First-principles data

formula  space group  expt.  theory  V/N [A^3/atom]
9R Li  -  volume 21.06 Å³/atom (20 K, diffraction)  r2SCAN  21.0
Cu2MnGeSe4  I-42m  -  r2SCAN  22.3
orthorhombic InI2F  Immm, no. 71  -  r²SCAN+rVV10  30.6
orthorhombic Zr3Ir2PdZnGa2  Amm2, no. 38  -  r2SCAN  17.1
monoclinic Pd4GeSi3  Pm, no. 6  -  r2SCAN  15.1
monoclinic LiPb2BiSe4  P2/m, no. 10  -  r²SCAN+rVV10  26.4
orthorhombic PbSn3Po4  Cmmm, no. 65  -  r²SCAN+rVV10  34.5
monoclinic Ba8Ag2Zn  C2/m, no. 12  -  r2SCAN  45.7
tetragonal LaPdIn5  P4/mmm, no. 123  -  r2SCAN  24.7
monoclinic Hg3ZrTe2Br6  C2/m, no. 12  -  r²SCAN+rVV10  32.5
Ba2AmRuO6  Fm-3m  -  r2SCAN  14.9
monoclinic CdPSe2S  C2/m, no. 12  -  r²SCAN+rVV10  24.0
GaAs3O9  Cc  -  r2SCAN  13.3
orthorhombic SrHfTe3  Pnma, no. 62  -  r²SCAN+rVV10  31.7
triclinic Tl2Mn(H2P2O7)2·2H2O  P-1, no. 2  -  r²SCAN+U  12.3
trigonal Tl4Ag6S5  P31m, no. 157  -  r²SCAN+rVV10  24.5
orthorhombic Mn2Pd3Pt7  Fmmm, no. 69  -  r2SCAN  15.0
orthorhombic RbHPo  Amm2, no. 38  -  r²SCAN+rVV10  32.9
monoclinic Zr2TiNi3PdAs4  Pm, no. 6  -  r2SCAN  16.1
C2H8I3N  Pccn  -  r²SCAN+rVV10  15.8
tetragonal BaC2  I4/mmm, no. 139  -  r2SCAN  23.1
monoclinic RbAgCdBr4  P2_1/m, no. 11  -  r²SCAN+rVV10  31.6
orthorhombic Ba2SbCl  Pnma, no. 62  -  r²SCAN+rVV10  39.1
CrRu3  Pmm2  -  r2SCAN  13.3